SevenNet-l3i5 (machine-learned potential) run on rhombohedral NaCuNb2O6 [R3, No. 146] finished: elastic constant C44 = 31.16 GPa, Poisson's ratio (Hill average) = 0.377, longitudinal speed of sound in a polycrystal = 5.926 km/s, transverse speed of sound in a polycrystal = 2.631 km/s, elastic Debye temperature = 386.5 K
PET-OMAD-S (machine-learned potential) run on Ag4AsI [I4/mmm] finished: elastic constant C44 = 14.92 GPa
MACE-MPA-0 (machine-learned potential) run on trigonal TaTi2C2Si [P3m1, No. 156] finished: elastic constant C44 = 156.3 GPa, Poisson's ratio (Hill average) = 0.232, longitudinal speed of sound in a polycrystal = 7.317 km/s, transverse speed of sound in a polycrystal = 4.324 km/s, elastic Debye temperature = 618.3 K
PET-OMat-S (machine-learned potential) run on trigonal TiWCN [P3, No. 143] finished: elastic constant C44 = 143.6 GPa
rVV10 run on trigonal SnPtS2Se2 [P3m1, No. 156] finished: elastic constant C44 = 12.34 GPa, Poisson's ratio (Hill average) = 0.284
PET-OMat-S (machine-learned potential) run on tetragonal Cu2Co3Ni3 [P-4m2, No. 115] finished: elastic constant C44 = 112.5 GPa
PET-OMat-S (machine-learned potential) run on tetragonal Mn6PtNiN2 [P4/mmm, No. 123] finished: elastic constant C44 = 51.75 GPa
EAM (force field) run on tetragonal Co2NiPt [I4/mmm, No. 139] finished: elastic constant C44 = 91.95 GPa, Poisson's ratio (Hill average) = 0.366, longitudinal speed of sound in a polycrystal = 4.559 km/s, transverse speed of sound in a polycrystal = 2.098 km/s, elastic Debye temperature = 309.7 K
MACE-MPA-0 (machine-learned potential) run on tetragonal InGa5Sc2N8 [P-42m, No. 111] finished: elastic constant C44 = 76.86 GPa, Poisson's ratio (Hill average) = 0.298, longitudinal speed of sound in a polycrystal = 6.219 km/s, transverse speed of sound in a polycrystal = 3.336 km/s, elastic Debye temperature = 473.1 K
MACE-MPA-0 (machine-learned potential) run on hexagonal Na6CS [P-6m2, No. 187] finished: elastic constant C44 = 8.90 GPa
PET-OMat-S (machine-learned potential) run on Mg2Be2TeSe3 [R3m] finished: elastic constant C44 = 17.89 GPa, Poisson's ratio (Hill average) = 0.302, longitudinal speed of sound in a polycrystal = 4.549 km/s, transverse speed of sound in a polycrystal = 2.425 km/s, elastic Debye temperature = 281.5 K
GGA-PBEsol run on In3GaAs4 [P3m1] finished: elastic constant C44 = 23.06 GPa, Poisson's ratio (Hill average) = 0.293, Vickers hardness (empirical estimate) = 4.163 GPa, longitudinal speed of sound in a polycrystal = 4.132 km/s, transverse speed of sound in a polycrystal = 2.234 km/s, elastic Debye temperature = 248.0 K
PET-OMat-S (machine-learned potential) run on rhombohedral RuFe3Sn4 [R3, No. 146] finished: elastic constant C44 = 35.73 GPa, Poisson's ratio (Hill average) = 0.294, longitudinal speed of sound in a polycrystal = 3.847 km/s, transverse speed of sound in a polycrystal = 2.079 km/s, elastic Debye temperature = 267.6 K
GGA-PBEsol run on cubic CsGeBr3 finished: elastic constant C44 = 10.65 GPa, Poisson's ratio (Hill average) = 0.266, longitudinal speed of sound in a polycrystal = 3.196 km/s, transverse speed of sound in a polycrystal = 1.805 km/s, elastic Debye temperature = 187.1 K
SevenNet-0 (machine-learned potential) run on trigonal HfNb2CN2 [P3m1, No. 156] finished: elastic constant C44 = 131.2 GPa, Poisson's ratio (Hill average) = 0.360, longitudinal speed of sound in a polycrystal = 6.718 km/s, transverse speed of sound in a polycrystal = 3.145 km/s, elastic Debye temperature = 467.8 K
SevenNet-0 (machine-learned potential) run on trigonal In2AlAs3 [P3m1, No. 156] finished: elastic constant C44 = 18.09 GPa, Poisson's ratio (Hill average) = 0.314, Vickers hardness (empirical estimate) = 3.173 GPa, longitudinal speed of sound in a polycrystal = 4.006 km/s, transverse speed of sound in a polycrystal = 2.084 km/s, elastic Debye temperature = 229.9 K
PET-MAD-S 1.6 (machine-learned potential) run on Sc2GaN3 [P-3m1] finished: elastic constant C44 = 103.5 GPa
PET-MAD-S 1.6 (machine-learned potential) run on cinnabar-type HgTe finished: elastic constant C44 = 12.06 GPa, Poisson's ratio (Hill average) = 0.291, longitudinal speed of sound in a polycrystal = 1.726 km/s, transverse speed of sound in a polycrystal = 0.937 km/s, elastic Debye temperature = 96.76 K; vs expt.: HgTe (F-43m): Poisson's ratio 0.35 (290 K, Hill average from single-crystal stiffnesses), longitudinal speed of sound 2.76 km/s (298 K), Debye temperature 141.5 K
PET-OMat-S (machine-learned potential) run on rhombohedral Nb5Mo3 [R32, No. 155] finished: elastic constant C44 = 70.26 GPa, Poisson's ratio (Hill average) = 0.386, longitudinal speed of sound in a polycrystal = 5.478 km/s, transverse speed of sound in a polycrystal = 2.361 km/s, elastic Debye temperature = 304.9 K
PET-MAD-S 1.6 (machine-learned potential) run on trigonal Cu3S2Se [P3m1, No. 156] finished: elastic constant C44 = 19.00 GPa
PET-OMat-S (machine-learned potential) run on CoNi2Cu2 [R-3m] finished: elastic constant C44 = 60.39 GPa
PET-OMat-S (machine-learned potential) run on Cr2Te3 [R-3] finished: elastic constant C44 = 31.68 GPa, Poisson's ratio (Hill average) = 0.188, longitudinal speed of sound in a polycrystal = 3.282 km/s, transverse speed of sound in a polycrystal = 2.034 km/s, elastic Debye temperature = 227.3 K
PET-OMAD-S (machine-learned potential) run on tetragonal GaAl6BP8 [P-42m, No. 111] finished: elastic constant C44 = 60.32 GPa, Poisson's ratio (Hill average) = 0.265, Vickers hardness (empirical estimate) = 7.465 GPa, longitudinal speed of sound in a polycrystal = 7.624 km/s, transverse speed of sound in a polycrystal = 4.313 km/s, elastic Debye temperature = 533.8 K
PET-OMat-S (machine-learned potential) run on InAl2P3 [P3m1] finished: elastic constant C44 = 35.72 GPa, Poisson's ratio (Hill average) = 0.269, Vickers hardness (empirical estimate) = 6.072 GPa, longitudinal speed of sound in a polycrystal = 6.301 km/s, transverse speed of sound in a polycrystal = 3.542 km/s, elastic Debye temperature = 415.1 K
GFN1-xTB (tight binding) run on wurtzite InP finished: elastic constant C44 = 20.18 GPa, Poisson's ratio (Hill average) = 0.337, Vickers hardness (empirical estimate) = 3.742 GPa, longitudinal speed of sound in a polycrystal = 4.715 km/s, transverse speed of sound in a polycrystal = 2.339 km/s, elastic Debye temperature = 261.4 K; vs expt.: InP (F-43m): microindentation hardness 4.1 GPa, longitudinal speed of sound 5.16 km/s; InP (zincblende, F-43m): Poisson's ratio 0.37 (single crystal, 300 K, stress and strain within (111) plane, derived from measured elastic constants, ultrasound velocity), transverse speed of sound 3.1 km/s (300 K), Debye temperature 321 K (0 K)
SevenNet-l3i5 (machine-learned potential) run on tetragonal CoAg2NiAl4 [I4mm, No. 107] finished: elastic constant C44 = 28.73 GPa, Poisson's ratio (Hill average) = 0.428, longitudinal speed of sound in a polycrystal = 5.023 km/s, transverse speed of sound in a polycrystal = 1.781 km/s, elastic Debye temperature = 250.4 K
GGA-PBEsol run on Mo [Im-3m] finished: elastic constant C44 = 106.3 GPa, Poisson's ratio (Hill average) = 0.305, longitudinal speed of sound in a polycrystal = 6.559 km/s, transverse speed of sound in a polycrystal = 3.472 km/s, elastic Debye temperature = 465.3 K; vs expt.: C44 109.2 GPa (bcc, 298 K), Poisson's ratio 0.3 (bcc, polycrystal, from sound speeds), longitudinal speed of sound 6250 m/s (298 K), transverse speed of sound 3350 m/s (bcc), Debye temperature 377 K (b.c.c., 298 K)
PET-OMAD-S (machine-learned potential) run on tetragonal Ga3P2Sb [I-4m2, No. 119] finished: elastic constant C44 = 45.97 GPa, Poisson's ratio (Hill average) = 0.269, Vickers hardness (empirical estimate) = 5.414 GPa, longitudinal speed of sound in a polycrystal = 4.858 km/s, transverse speed of sound in a polycrystal = 2.732 km/s, elastic Debye temperature = 319.9 K
PET-OMAD-S (machine-learned potential) run on tetragonal Sr2ScNbO6 [P4/mmm, No. 123] finished: elastic constant C44 = 60.64 GPa
PET-OMat-S+D3(BJ) (machine-learned potential) run on trigonal Bi5SbSe2Te7 [P3m1, No. 156] finished: elastic constant C44 = 25.21 GPa, Poisson's ratio (Hill average) = 0.300
SevenNet-0 (machine-learned potential) run on trigonal In4PAs3 [P3m1, No. 156] finished: elastic constant C44 = 16.59 GPa, Poisson's ratio (Hill average) = 0.316, Vickers hardness (empirical estimate) = 2.780 GPa, longitudinal speed of sound in a polycrystal = 3.635 km/s, transverse speed of sound in a polycrystal = 1.887 km/s, elastic Debye temperature = 205.3 K
GGA-PBE run on cubic TaNb [Pm-3m, No. 221] finished: elastic constant C44 = 47.51 GPa, Poisson's ratio (Hill average) = 0.374, longitudinal speed of sound in a polycrystal = 4.471 km/s, transverse speed of sound in a polycrystal = 2.009 km/s, elastic Debye temperature = 256.5 K; vs expt.: TaNb (alloy, Im-3m): Debye temperature 260 K (calorimetric, low-temperature specific heat)